Simulation summary

| Crystal | Symmetry | Case | Method | Remark | Result | lab value |
|---|---|---|---|---|---|---|
| rhombohedral Bi | R-3m | - | PBEsol | - | lowest optical phonon at the zone centre (negative if imaginary) 65.89 cm⁻¹ | - |
| Ba2SnGeF12 | C2/m | - | optB86b-vdW | - | hole mass (harmonic mean over directions) 3.140 m_e | - |
| VSe2 | - | sheet, +3% uniaxial strain along a shortest lattice vector, other dimensions held | PBE | - | density of states within about 0.2 eV of the Fermi level 0.484 states/eV per atom; spin polarisation near the Fermi level 2.11 %; largest spin moment on one atom 0.848 μB; energy relative to the unstrained cell 5.023 meV/atom; uniaxial stress, positive in tension 1.742 N/m | - |
| SnPb5Ge6 | P-4m2 | - | PET-OMAD-S (machine-learned potential) | - | volume 31.1 Å³/atom | - |
| zinc-blende aluminum nitride | - | - | AM05 | - | volume 10.5 Å³/atom | AlN (P63mc): volume = 10.43 Å³/atom (diffraction) |
| Mg5S3Se2 | R3m | - | PET-MAD-S 1.6 (machine-learned potential) | - | elastic constant C44 16.11 GPa | - |
| CeNi4Sn | Cmmm | - | MACE-MPA-0 (machine-learned potential) | without LO-TO splitting | highest zone-center phonon frequency 297 cm-1 | - |
| Pt3PdSi4 | Pm | - | PBEsol | - | volume 14.8 Å³/atom | - |